Calculated properties

m-zirconium dioxide (001) surface, 10.6 Å film by HSE06@PBE → calculated band gap 5.83 eV; vs experiment: bulk ZrO2 (P21/c): band gap 5.5 eV
hexagonal Ni₃Ti₃GeSi₂ in #174 by r²SCAN → calculated band gap 0.00 eV
orthorhombic SnGe₂SiO₈ in #47 by HSE06 → calculated band gap 3.23 eV
monoclinic SnGeSi (010) surface in #8, 4.2 Å film, hydrogen-capped by HSEsol → calculated band gap 2.56 eV
cubic chromium (001) surface in #229, 9.9 Å film by LDA (remark: doubtful) → calculated band gap 0.00 eV; vs experiment: bulk Cr (Im-3m): band gap 0 eV (a metal, no gap)
Sc5AlN6 in P2/m by r²SCAN → calculated band gap 0.54 eV
trigonal ordered AlP₀.₅As₀.₅ in #156 by HSE06@PBE → calculated band gap 2.40 eV
rhombohedral AlGaInScO₆ in #146 by HSE06 → calculated band gap 4.73 eV
sinoite (disilicon dinitride oxide), (010) face, 11.0 Å film by HSEsol → calculated band gap 4.56 eV
B1 scandium nitride by HSE06+D3(BJ) → calculated band gap 0.93 eV; vs experiment: band gap 0.9 eV
rhombohedral ordered Sn₀.₅Ge₀.₂₅Si₀.₂₅ (112̄0) surface in #160, 6.4 Å film, hydrogen-capped by HSE06 → calculated band gap 1.84 eV
orthorhombic ordered In₀.₅Ga₀.₅S (100) surface in #31, 9.4 Å film by r²SCAN → calculated band gap 1.82 eV